- perovskite MgKF3 in Pm-3m, no. 221, +1% biaxial strain in the (001) plane: PBEsol lowest optical phonon at the zone centre (negative if imaginary) 137.0 cm⁻¹, mean electronic relative permittivity 2.109, long-wavelength refractive index (mean over directions) 1.452, birefringence (extraordinary less ordinary index) -0.002; vs measured: unstrained MgKF3 (Pm-3m): electronic permittivity 1.85 (single crystal, infrared reflectivity at room temperature), refractive index 1.404 (powder, at 589 nm, grain immersion)
- Li2PtOsO6 in R-3: MACE-MPA-0 (machine-learned potential) lowest optical phonon at the zone centre (negative if imaginary) 137.3 cm⁻¹
- PdAu3Ag in P3m1: PET-OMat-S (machine-learned potential) lowest optical phonon at the zone centre (negative if imaginary) 52.10 cm⁻¹
- Al2AsSb in R3m: PET-MAD-S 1.6 (machine-learned potential) lowest optical phonon at the zone centre (negative if imaginary) 46.81 cm⁻¹
- ordered Ge0.25Si0.75 in P2/m, no. 10, -1.6% biaxial strain in the (100) plane: GFN1-xTB (tight binding) lowest optical phonon at the zone centre (negative if imaginary) 68.75 cm⁻¹
- SnGeS3Se in P1: LDA lowest optical phonon at the zone centre (negative if imaginary) 57.16 cm⁻¹
- AgAu2 in Immm, -4.5% biaxial strain in the (001) plane: LDA lowest optical phonon at the zone centre (negative if imaginary) 73.98 cm⁻¹
- LuScF6 in P2/m, no. 10, on the lattice of YLuF6: PBEsol lowest optical phonon at the zone centre (negative if imaginary) -134.1 cm⁻¹, mean electronic relative permittivity 2.620, long-wavelength refractive index (mean over directions) 1.619
- ordered Ba0.5Sr0.5TiO3 in Fm-3m, no. 225, +3% uniaxial strain along [111]: PBEsol lowest optical phonon at the zone centre (negative if imaginary) -185.6 cm⁻¹
- LiBaBiTeO6 in F-43m: SevenNet-l3i5 (machine-learned potential) lowest optical phonon at the zone centre (negative if imaginary) -240.9 cm⁻¹
- ordered Sr0.5Ca0.5SnO3 in Fm-3m, no. 225: MACE-MPA-0 (machine-learned potential) lowest optical phonon at the zone centre (negative if imaginary) -215.0 cm⁻¹
- cubic perovskite HgCsCl3, -0.75% uniaxial strain along [110]: MACE-MPA-0 (machine-learned potential) lowest optical phonon at the zone centre (negative if imaginary) 36.23 cm⁻¹
- ordered AlSb0.25As0.75 in P-43m, no. 215: PET-OMAD-S+D3(BJ) (machine-learned potential) lowest optical phonon at the zone centre (negative if imaginary) 70.72 cm⁻¹
- Y3TiN4 in Pm-3m: SevenNet-l3i5 (machine-learned potential) lowest optical phonon at the zone centre (negative if imaginary) -333.0 cm⁻¹
- ordered CsTa0.5Nb0.5O3 in Fm-3m, no. 225: PBEsol lowest optical phonon at the zone centre (negative if imaginary) -286.3 cm⁻¹, mean electronic relative permittivity 7.005, long-wavelength refractive index (mean over directions) 2.647, birefringence (extraordinary less ordinary index) 0.000
- ordered GaTe0.25Se0.25S0.5 in P3m1, no. 156: LDA lowest optical phonon at the zone centre (negative if imaginary) 15.20 cm⁻¹